[DFT-PBEsol] Sc5In2N7 (space group Immm), -2.4% uniaxial strain along [100], other dimensions held: energy relative to the unstrained cell = 9.254 meV/atom, uniaxial stress, positive in tension = -10.58 GPa
[DFT-PBEsol] TiSiC₂ (space group P3m1) (remark: doubtful): hole mass (harmonic mean over directions) = 0.700 m_e
[DFT-PBE] AlBiO₃ (space group R3m), at 7.5 GPa: hole mass (harmonic mean over directions) = 1.412 m_e
[LDA (VWN)] bismuth bromide (space group P6₃22): calculated smallest direct gap = 2.111 eV
[PET-OMat-S (machine-learned potential)] FePtPdNi (space group Pmmm), +1.2% biaxial strain in the (010) plane: energy relative to the unstrained cell = 2.604 meV/atom, mean in-plane stress, positive in tension = 2.507 GPa
[DFT (LDA)] VNbSe₄ (space group P6̄m2): magnetic moment = 0.13 μB per atom
[GW (G0W0 from PBE)] alpha-germanium monosulfide: calculated band gap = 1.70 eV; vs lab value: band gap 1.59 eV (single crystal, room-temperature absorption)
[DFT-PBEsol] TaVCN (space group P4/mmm): formation energy = -0.87 eV per atom
[DFT-PBE] Pb₃Ge (space group C2/m), same cell size and shape as Sn₃Ge: density of states within about 0.2 eV of the Fermi level = 0.548 states/eV per atom
[rigid-ion Morse (force field)] ordered Mg₀.₅Zn₀.₅O (space group P3m1), biaxially strained by +1.6% in the (0001) plane: volume = 11.9 Å³ per atom
[DFT-PBE] FeNiO3 (space group R-3): volume = 9.1 Å³ per atom
[DFT (LDA)] K2NiAs2 (space group Cmcm), -1.2% biaxial strain in the (100) plane: volume = 24.0 Å³ per atom; vs lab value: unstrained K2NiAs2 (Cmcm): volume 26.32 Å³/atom (diffraction)